DFT results

Ge1 Hf1 Ni1 [F-43m] by SCAN => conduction-band effective mass 0.62 m_e
CdTe (cadmium telluride), +2.4% uniaxial strain along [110] by DFT-PBEsol => shear modulus (VRH average) 14.11 GPa, VRH-averaged elastic modulus E 37.86 GPa, energy relative to the unstrained structure 2.285 meV/atom, longitudinal stress in uniaxial tension (+) or compression (−) 0.923 GPa, νH 0.342; vs experimental value: unstrained CdTe (F-43m): shear modulus = 14.2 GPa; unstrained CdTe (zincblende, F-43m): Young's modulus = 37 GPa, Poisson's ratio = 0.41
zinc-blende germanium carbide [F-43m] by DFT-PBE => enthalpy of mixing ΔH_mix with respect to pure Fd-3m germanium and Fd-3m carbon 377.7 meV/atom
Al2 As2 In1 P1 [I-4m2] by B3LYP => computed bandgap 2.5 eV
CuInTe2 [I-42d] by DFT-PBEsol => shear modulus (VRH average) 20.72 GPa, VRH-averaged elastic modulus E 54.80 GPa, c11 69.20 GPa, c12 43.60 GPa, c13 42.47 GPa, c33 67.55 GPa; vs experimental value: Young's modulus = 64 GPa (chalcopyrite, ultrasound)
H3 Tl1 [Pm-3m] by DFT (LDA) => near-Fermi-level density of states (DOS, window half-width ≈ 0.4 eV) 0.136 states/eV per atom
rock-salt CsF [Fm-3m] by DFT-PBE => harmonic mean of the directional hole effective masses 2.180 m_e, shear modulus (VRH average) 9.53 GPa, VRH-averaged elastic modulus E 24.84 GPa, c11 37.63 GPa, c12 12.72 GPa; vs experimental value: shear modulus = 9.61 GPa (NaCl structure, polycrystal, 298 K, Voigt-Reuss-Hill average of single-crystal constants, from single-crystal elastic constants), Young's modulus = 25.41 GPa (NaCl structure, polycrystal, 298 K, Voigt-Reuss-Hill average of single-crystal constants, from single-crystal elastic constants), C11 = 44.06 GPa (NaCl structure), C12 = 13.8 GPa (NaCl structure)
zinc-blende cadmium sulfide by PET-OMAD-S (machine-learned potential) => shear modulus (VRH average) 16.51 GPa, VRH-averaged elastic modulus E 45.37 GPa, energy difference ΔE with respect to the wurtzite phase 1.22 meV/atom, νH 0.374, polycrystalline longitudinal elastic wave velocity vl 4.114 km/s, polycrystalline shear wave velocity 1.845 km/s; vs experimental value: CdS (P63mc): Poisson's ratio = 0.364 (isotropic average of measured elastic constants), longitudinal speed of sound = 4.47 km/s; CdS (hexagonal, P63mc): shear modulus = 15 GPa (polycrystal, 293 K), Young's modulus = 42 GPa (polycrystal, 293 K); CdS (hexagonal, class 6mm, P63mc): transverse speed of sound = 1800 m/s (piezoelectrically stiffened shear mode v4D)
Ge1 Ni4 Si3 [R3] by DFT (LDA) => E_form -0.4 eV/atom
rock-salt sodium bromide [Fm-3m] by DFT-r2SCAN => volume 26 Å3/atom; vs experimental value: volume = 26.65 Å³/atom (305 K, diffraction)
FeSi-type PdAl by DFT-r2SCAN => near-Fermi-level density of states (DOS, window half-width ≈ 0.2 eV) 0.254 states/eV per atom
Be (beryllium) [P63/mmc], at 1.5 GPa by DFT-PBEsol => a-axis lattice constant 2.246 angstrom, lattice constant c 3.555 angstrom, ρ 1.928 g/cm3, nearest-neighbor distance averaged over all atoms 2.200 angstrom, d_min(Be–first shell) 2.200 angstrom, longest Be bond length in the first coordination shell 2.246 angstrom; vs experimental value: Be (P63/mmc) at ambient pressure: density = 1850 kg/m³, or 1.85 g/cm³ (at STP); Be (hcp, P63/mmc) at ambient pressure: a = 2.27, c = 3.59 Å (298 K)
fluorite CdF2 [Fm-3m], at 12 GPa by PBE0@PBE => computed smallest valence-to-conduction band gap at the same k-point 6.587 eV; vs experimental value: CdF2 (Fm-3m) at ambient pressure: smallest direct gap = 8.4 eV
As1 Ga2 In1 P2 [P3m1] by HSE06@PBE => computed smallest valence-to-conduction band gap at the same k-point 1.380 eV
GeSiC2 [R3m] by DFT-PBEsol => shear modulus (VRH average) 148.4 GPa, VRH-averaged elastic modulus E 350.0 GPa, c11 426.2 GPa, c12 75.62 GPa, c13 42.25 GPa
B1 strontium telluride by DFT-PBEsol => a-axis lattice constant 6.614 angstrom, ρ 4.940 g/cm3, nearest-neighbor distance averaged over all atoms 3.307 angstrom, d_min(Te–first shell) 3.307 angstrom, longest Te bond length in the first coordination shell 3.307 angstrom; vs experimental value: a = 6.65 Å (rock salt), density = 4.83 g/cm³ (rock-salt)